According to DFT (r2SCAN), KCu$_2$VS$_4$ (space group Ama2) has a volume per atom of 22.1 Å3/atom.

At the r2SCAN+rVV10 level, Y$_2$O$_2$Te (space group I4/mmm) shows a volume per atom of 19.0 Å3/atom.

At the r2SCAN+U level, Li$_3$MnCr$_2$O$_6$ (space group P$\bar{1}$) shows a volume per atom of 8.9 Å3/atom.

According to DFT (r2SCAN), Cs2Li2P2Se6 (space group #14) has a volume per atom of 30.2 Å3/atom.

At the r2SCAN+rVV10 level, ZnIn$_2$TeS$_3$ (space group P2/m) shows a volume per atom of 25.4 Å3/atom.

At the r2SCAN+rVV10 level, γ-TiAl (space group P4/mmm) shows a volume per atom of 16.0 Å3/atom.

According to DFT (r2SCAN), GdNi$_2$Hg (space group Pmma) has a volume per atom of 17.5 Å3/atom.

As measured, NiCrO4 (Cmcm) has a volume of 11.57 Å³/atom (diffraction). At the DFT (r2SCAN) level, NiCrO$_4$ (space group Cmcm) shows a volume per atom of 11.3 Å3/atom.